Calculations on rhombohedral Pt3Co3Ru2Nb4 in R-3m, #166 (superlattice with a 2 + 2 repeat) with DFT-r2SCAN yield a net magnetization of 0.54 μ_B/atom.

Calculations on Sr2AlInSn3 in C2/m (2 + 2 superlattice) with DFT-PBEsol yield a cell volume per atom of 28.0 Å³/atom.

Calculations on a sheet of GaAlSeS (two layers, turned 180°, Se over Se) with HSE06+D3 (remark: doubtful) yield a conduction band minimum below the vacuum level of 3.21 eV.

With DFT-r2SCAN, we obtain for Zr8Rh2FeNi in P422 (1 + 1 superlattice) a formation energy per atom of -0.36 eV per atom.

Calculations on tetragonal GaMnLa in P4/nmm, #129 with SevenNet-l3i5 (machine-learned potential) yield a formation energy per atom of -0.23 eV per atom.

With DFT-r2SCAN, we obtain for KAuAl2O4 in P-6m2 (1 + 1 superlattice) a formation energy per atom of -2.24 eV per atom.

With r²SCAN+rVV10, we obtain for a 2D sheet of PbAt2 (parallel-stacked bilayer, At on top of Pb) a conduction band minimum below the vacuum level of 3.80 eV.

Calculations on tetragonal ordered Sr0.5Ca0.5F2 in P4/mmm, #123 (superlattice with a 1 + 1 repeat) with PET-MAD-S 1.6 (machine-learned potential) yield a cell volume per atom of 14.8 Å³/atom.

Calculations on Ca2GeSiN4 in I-4 with DD-r²SCANH yield a theoretical energy band gap of 5.70 eV.

With PET-OMat-S (machine-learned potential), we obtain for hexagonal indium(II) telluride in P63/mmc, #194 a formation energy per atom of -0.28 eV per atom. Experiment gives InTe (I4/mcm) a formation enthalpy of -71.2 kJ/mol (298.15 K, direct synthesis in a calorimetric bomb).

Calculations on tetragonal IrRu2Zr3 in P4/mmm, #123 with r²SCAN+rVV10 (remark: doubtful: it includes the strain energy of another functional's geometry) yield a formation energy per atom of -0.78 eV per atom.

With DFT-r2SCAN, we obtain for SnPbTe2 in P-6m2 (2 + 2 superlattice) a theoretical energy band gap of 0.00 eV.